* antiperovskite Fe3RhN: r²SCAN maximum local magnetic moment 2.74 μB, magnetisation μ_0M 1.98 T, magnitude of the spin polarisation of the Fermi-level density of states 78 %, magnetic energy difference ΔE = E_other − E_FM (lowest-energy other order) 116 meV per magnetic atom; vs measured: saturation moment per atom = 1.66 μB (powder, saturation magnetisation)
* rhombohedral ZnMnSiO4 (#148): r2SCAN+U maximum local magnetic moment 4.05 μB, magnetisation μ_0M 0.00 T, magnetic energy difference ΔE = E_other − E_FM (lowest-energy other order) -39 meV per magnetic atom
* orthorhombic BaGd2CuO5 (#62): r²SCAN maximum local magnetic moment 6.86 μB, magnetisation μ_0M 0.00 T, magnetic energy difference ΔE = E_other − E_FM (lowest-energy other order) -8 meV per magnetic atom
* ThFeAsN (P4/nmm): BEEF-vdW maximum local magnetic moment 2.36 μB, magnetisation μ_0M 0.00 T, magnitude of the spin polarisation of the Fermi-level density of states 0.00 %, magnetic energy difference ΔE = E_other − E_FM (lowest-energy other order) -202 meV per magnetic atom
* triclinic PtB26N27 (#1): r2SCAN+rVV10 maximum local magnetic moment 0.24 μB, magnetisation μ_0M 0.00 T, magnetic energy difference ΔE = E_other − E_FM (lowest-energy other order) -7 meV per magnetic atom
* hexagonal EuGaSi (#187): r²SCAN maximum local magnetic moment 6.80 μB, magnetisation μ_0M 0.00 T, magnitude of the spin polarisation of the Fermi-level density of states 0.00 %, magnetic energy difference ΔE = E_other − E_FM (lowest-energy other order) -11 meV per magnetic atom
* hexagonal MgTi5Ga3 (#193): r²SCAN (remark: the magnetic order is undecided) maximum local magnetic moment 0.32 μB, magnetisation μ_0M 0.00 T, magnitude of the spin polarisation of the Fermi-level density of states 0.00 %, magnetic energy difference ΔE = E_other − E_FM (lowest-energy other order) -1 meV per magnetic atom
* Mn4Fe2Ga3 (P-3m1): r²SCAN maximum local magnetic moment 3.47 μB, magnitude of the spin polarisation of the Fermi-level density of states 36 %, magnetic energy difference ΔE = E_other − E_FM (lowest-energy other order) 19 meV per magnetic atom